PBEsol + transition-state theory with r2SCAN vibrations gives interstitial Ni in NiSi in Pnma (remark: the same calculation in r2SCAN missed its lab check on diffusion in compounds) a lg D of the migrating defect in the [100] direction (a axis), D in cm² s⁻¹, 300 °C of -19.6.
r2SCAN on HSE06 geometries predicts that Rh on Ga's site in InGaZnO4 in P2/m (Ga and Zn ordered in rows, charge +1, spin 1/2, about Cs symmetry, nucleus: In with 6 O at 2.16 to 2.23 Å, 4.98 Å from the atom with the most spin, mean of 2 alike) (remark: the isotropic part lacks core polarization) has a Fermi contact hyperfine parameter a of ¹¹⁵In of 2.68 MHz and a ¹¹⁵In anisotropic HF coupling A_aniso (A∥ = A_iso + 2A_aniso) of 0.20 MHz.
ωB97X-D3(BJ) gives gaseous SiMeF⁻ (doublet, anion of: fluoro(methyl)silicon) a zero-point energy of 1.012 eV, a lowest harmonic frequency of 161 cm-1 and a max. harmonic vib. freq. of 3080 cm-1.
r2SCAN+rVV10 gives the band of the O-H stretch of weakly hydrogen-bonded OH bonded to Si (2 modes per cell) at the reacting site before the step O-HfCl3* + H2O → O-HfCl2(OH)* + HCl (earlier: HfCl4 binds at O-H and loses Cl as HCl) on hydroxylated α-cristobalite SiO2(101) (single silanols, 4.9 OH/nm²) (supercell cross-section 1.6 nm²) (remark: not checked against measurements) an absolute IR intensity A per cell (E-field perpendicular to the surface) of 80 km/mol.
r2SCAN+rVV10 predicts that octafluorocyclobutane adsorbed on bare anatase TiO2(101) (molecularly adsorbed at 0.86 per nm²) has a shortest bond from adsorbate F to surface Ti of 2.44 Å and a largest adsorption-induced change in C-F bond length of 0.020 Å.
r²SCAN predicts that ε-Au3In (in the setting with a < b) has a unit-cell edge length a of 4.7311 Å, a b lattice parameter of 5.9884 Å and a c-axis lattice parameter of 5.192 Å. Experimentally, it has a = 4.746, b = 5.864, c = 5.168 Å (diffraction, on the paper's own axes).
PBE0-D3(BJ)//ωB97X-D3(BJ) predicts that the product complex of the gas-phase ligand exchange Ta((CH3)3CN)(N(CH3)2)3 + Si2H6 → TaH((CH3)3CN)(N(CH3)2)2 + CH3N(CH3)SiH2SiH3 (S = 0) (remark: not checked against measurements) has a H_rel (298 K, separated reactants as zero) of -0.2 kJ/mol.
ωB97M-V//ωB97X-D3(BJ) gives gaseous WCl5(C2H4)⁺ (cation of: pentachloro(ethylene)tungsten) a multiplicity of the most stable spin state of 1.
ωB97M-V without VV10//ωB97X-D3(BJ) gives gaseous SiMe(OH) (name: hydroxo(methyl)silicon) a permanent dipole moment of 0.41 D.
harmonic free energies on r2SCAN+rVV10//rev-vdW-DF2 predicts that atomic N adlayer on Ru(0001) (cell cross-section 1.02 nm^2) (remark: rough, and ignores reactions) has an equilibrium adsorbate coverage at 200 °C, p(N2) = 10 Pa of 3.9 per nm², an equilibrium adsorbate coverage at 300 °C, p(N2) = 10 Pa of 3.9 per nm² and an equilibrium adsorbate coverage at 400 °C, p(N2) = 10 Pa of 3.9 per nm².
r2SCAN-D4//PBE0-D3(BJ) predicts that the gas-phase reaction Ru(cymene)(tmm) → Ru(tmm) + cymene (cymene: p-cymene, tmm: trimethylenemethane) (remark: not checked against measurements) has an enthalpy change for the reaction at 298 K of 308.7 kJ/mol.
r2SCAN-D4//ωB97X-D3(BJ) predicts that the gas-phase dissociative ionization e⁻ + NHiPr → NiPr⁺ (rearranged) + H + 2 e⁻ (parent molecule: isopropylaminyl radical) (remark: not checked against measurements) has a thermochemical onset at 0 K of 9.88 eV.